First-principles data

NiP2O6 (C2/c) by DFT-HSE06 -> calculated minimum direct band gap 5.97 eV
CaPb₂As₂O₆ (C2/m) by DFT-r2SCAN -> calculated minimum direct band gap 2.40 eV, calculated band gap with SOC 2.07 eV
C₁₁H₂₀N₂O₄ (P1̄) by r2SCAN+rVV10 -> calculated minimum direct band gap 4.97 eV
ZnSiP (C2/m) by DFT-HSE06 -> calculated minimum direct band gap 0.67 eV, calculated band gap with SOC 0.61 eV, calculated minimum vertical band gap in the presence of SOC 0.67 eV
CsZn4Sb3O12 (R3) by DFT-HSE06 -> calculated minimum direct band gap 3.74 eV, calculated band gap with SOC 3.51 eV, calculated minimum vertical band gap in the presence of SOC 3.70 eV
TiRuCl₆ (P31m) by DFT-HSE06 -> calculated minimum direct band gap 2.31 eV, calculated band gap with SOC 2.23 eV
Na3Ca3OsO8 (R-3m) by DFT-HSE06 -> calculated minimum direct band gap 1.28 eV
CaScCr₂O₈ (I4̄m2) by DFT-HSE06 -> calculated minimum direct band gap 1.48 eV
NH5FeP3O10 (C2/c) by DFT-HSE06 -> calculated minimum direct band gap 4.20 eV
C6H10N8O5 (P-1) by DFT-HSE06 -> calculated minimum direct band gap 4.59 eV, calculated band gap with SOC 4.51 eV
RbBiCoF6 (P3) by DFT-HSE06 -> calculated minimum direct band gap 4.96 eV, calculated band gap with SOC 4.47 eV
Fe3Ge2O8 (P21/c) by r2SCAN+U -> calculated minimum direct band gap 1.37 eV
C₁₄H₁₄MnN₂O₅S₂ (C2/c) by DFT-HSE06 -> calculated minimum direct band gap 3.43 eV
hexagonal YPO₄ by DFT-HSE06 -> calculated minimum direct band gap 7.26 eV, calculated band gap with SOC 7.26 eV [experimental value: YPO4 (I41/amd): optical gap = 8.55 eV (powder, 7 K, exciton peak in VUV luminescence excitation spectrum), band gap = 8.1 eV]
Cs₃HoEr₂Te₆ (C2/m) by DFT-HSE06 (remark: 4f levels left out) -> calculated minimum direct band gap 2.58 eV, calculated band gap with SOC 1.59 eV, calculated minimum vertical band gap in the presence of SOC 2.39 eV
Rb2MgU2Se6 (C2/m) by DFT-HSE06 -> calculated minimum direct band gap 2.05 eV
RhTeI (C2/m) by DFT-HSE06 -> calculated minimum direct band gap 1.32 eV, calculated band gap with SOC 0.80 eV, calculated minimum vertical band gap in the presence of SOC 1.22 eV
NpS₃ (P2₁/m) by DFT-HSE06 -> calculated minimum direct band gap 1.35 eV
C₁₈H₂₀N₆O₁₀ (C2) by DFT-HSE06 -> calculated minimum direct band gap 3.05 eV, calculated band gap with SOC 2.88 eV
Na₃Ba₂UO₆ (C2/m) by DFT-HSE06 -> calculated minimum direct band gap 3.47 eV
Ba2CaF6 (Immm) by DFT-HSE06 -> calculated minimum direct band gap 8.72 eV, calculated band gap with SOC 8.65 eV
Tl₂CeNpSe₄ (P2/m) by DFT-HSE06 -> calculated minimum direct band gap 1.92 eV
Cs₂TcF₆ (P3̄m1) by DFT-HSE06 -> calculated minimum direct band gap 4.50 eV
GeTaF₇ (P2₁) by DFT-HSE06 -> calculated minimum direct band gap 5.88 eV, calculated band gap with SOC 5.69 eV, calculated minimum vertical band gap in the presence of SOC 5.81 eV